Computed values

crystal & space group & case & theory & average volume per atom [Å³ per atom] & experimental value \\
\hline
cubic I3 N1 Tl6 & Fm$\bar{3}$m & - & DFT-PBEsol & 39.2 & - \\
fluorite-type SrCl$_2$ & Fm$\bar{3}$m & starting space group Pbcn & SevenNet-l3i5 (machine-learned potential) & 29.1 & volume = 28.23 Å³/atom (diffraction) \\